Calculated properties

1. CdAlON in Pca2_1, #29: derived from HSE06, and from the study of doping limits (r2SCAN, against HSE06's band edges) doping-limit window width 0.32 eV
2. NbTeSe in P21/m: r2SCAN+rVV10 calculated band-gap energy 0.00 eV
3. RbAuTe in Pmma, #51: r2SCANh magnetic moment per atom 0.00 μB per atom
4. FeTi2O5 in Cmcm, (110) surface: r²SCAN E_ads of intact H2O with the calculation's own functional -0.82 eV
5. melilite-type Ba2ZnGe2OS6: r2SCAN+rVV10 cell volume per atom 24.7 Å^3/atom; vs expt.: volume 24.96 Å³/atom (diffraction)
6. AgCu3Rh4(SO4)8 in C2/m, #12: HSE magnetic moment per atom 0.00 μB per atom
7. La3ZnO in Cmcm, #63: r2SCAN+rVV10 modulus of rigidity 26 GPa, E 69 GPa
8. Cu2BeGeTe4 in I-4, (100) surface: r²SCAN molecular H2 adsorption energy (DFT, r2SCAN) -0.28 eV
9. Cs12Hg11SnSb12Se36 in Cm, #8: HSEsol heat of formation -0.60 eV per atom
10. CdZn2Te3 in Cc, #9: DD-RSH-CAM with spin-orbit coupling calculated band-gap energy 2.16 eV
11. Bi3Nb12WO36 in P1, (10-2) surface: r²SCAN (remark: may be polar) surface energy per unit area 0.75 J/m2
12. BaRh2Zn3 in P6/mmm, #191: r2SCAN+rVV10 calculated band-gap energy 0.00 eV
13. Ge2TeSe in Pm: r²SCAN bulk modulus 32 GPa; vs expt.: Ge2TeSe (alloy, R3m): bulk modulus 43 GPa (synchrotron powder XRD in a diamond anvil cell)
14. L12 TiZn3 in Pm-3m, #221: r²SCAN highest magnetic moment on any atom 0.70 Bohr magnetons, saturation magnetic polarisation Js 0.00 T, magnitude of the spin polarisation of the Fermi-level density of states 0.00 %, energy by which FM order is favored over the best competing order -26 meV per magnetic atom
15. TaVI6 in P-31m, #162: r²SCAN (remark: the magnetic order is undecided) magnetic moment per atom 0.00 μB per atom
16. In2Te in P-3m1, #164, (02-21) surface plane: r2SCAN+rVV10 surface energy per unit area 0.40 J/m2